## Ba3Ca2Si2N6 (C2/c, No. 15)
r2SCAN meta-GGA results
calculated lowest direct bandgap: 2.14 eV

## MgCdS2 (Cm)
r2SCAN meta-GGA results
calculated lowest direct bandgap: 2.60 eV

## Ca2Co2B2P4O16(OH)2·4H2O (P-1)
r²SCAN+U results
calculated lowest direct bandgap: 3.89 eV

## Ga2Se3 (I41md, No. 109)
r²SCAN+rVV10 results
calculated lowest direct bandgap: 2.30 eV
experiment: Ga2Se3 (α, sphalerite, F-43m): smallest direct gap = 2.1 eV

## Cd4ZnO5 (R3m)
r2SCAN meta-GGA results
calculated lowest direct bandgap: 0.13 eV
experiment: Cd0.8Zn0.2O (alloy, Fm-3m): optical gap = 2.52 eV (film, Optical gap)

## CsLi2(OH)3 (P21/m, No. 11)
r2SCAN meta-GGA results
calculated lowest direct bandgap: 5.12 eV

## YScO3 (P63cm, No. 185)
r2SCAN meta-GGA results
calculated lowest direct bandgap: 3.68 eV

## Ba2ZnHfS5 (Cmc21, No. 36)
r²SCAN+rVV10 results
calculated lowest direct bandgap: 1.42 eV
calculated Eg^SOC: 1.31 eV

## HfNbO4 (I41md, No. 109)
r2SCAN meta-GGA results
calculated lowest direct bandgap: 0.31 eV
calculated Eg^SOC: 0.30 eV

## Mg3PtO2(BO3)2 (C2/m, No. 12)
r2SCAN meta-GGA results
calculated lowest direct bandgap: 2.82 eV
calculated Eg^SOC: 2.80 eV

## ZrWMoO8 (P3m1, No. 156)
r²SCAN+rVV10 results
calculated lowest direct bandgap: 3.76 eV
calculated Eg^SOC: 3.69 eV

## AuCrSe2 (R-3m)
r2SCAN meta-GGA results
calculated lowest direct bandgap: 1.42 eV
calculated Eg^SOC: 0.49 eV

## Be4Si2O7(OH)2 (Cmc21, No. 36)
r2SCAN meta-GGA results
calculated lowest direct bandgap: 6.80 eV

## Y3AlS6 (Cmc21, No. 36)
r2SCAN meta-GGA results
calculated lowest direct bandgap: 2.64 eV

## RbBiS2 (R-3m, No. 166)
r²SCAN+rVV10 results
calculated lowest direct bandgap: 2.06 eV
calculated Eg^SOC: 1.17 eV
experiment: band gap = 1.36 eV (300 K, thermal gap)

## Bi2Ge2Se5 (P-3m1, No. 164)
r²SCAN+rVV10 results
calculated lowest direct bandgap: 0.60 eV
calculated Eg^SOC: 0.23 eV

## Cu3PSe4 (I-42m, No. 121)
r2SCAN meta-GGA results
calculated lowest direct bandgap: 0.28 eV
experiment: Cu3PSe4 (Pmn21): band gap = 1.4 eV (powder, 295 K, diffuse reflectance)

## rutile MgF2 (P42/mnm, No. 136)
r2SCAN meta-GGA results
calculated lowest direct bandgap: 8.07 eV
experiment: band gap = 12.4 eV (reflectance)

## BiScO4 (Cmmm, No. 65)
r2SCAN meta-GGA results
calculated lowest direct bandgap: 0.74 eV
calculated Eg^SOC: 0.78 eV

## InGeSe3 (P-31m)
r²SCAN+rVV10 results
calculated lowest direct bandgap: 1.45 eV

## Cs2MnV2O6Br2 (Cmm2, No. 35)
r²SCAN+U results
calculated lowest direct bandgap: 2.26 eV

## NaGeSbO5 (C2/c)
r2SCAN meta-GGA results
calculated lowest direct bandgap: 3.03 eV
calculated Eg^SOC: 3.03 eV

## MnUO4 (Imma, No. 74)
r²SCAN+U results
calculated lowest direct bandgap: 0.97 eV
calculated Eg^SOC: 0.74 eV

## KSmSe2 (R-3m, No. 166)
r²SCAN+rVV10 results
remark: 4f levels left out
calculated lowest direct bandgap: 2.83 eV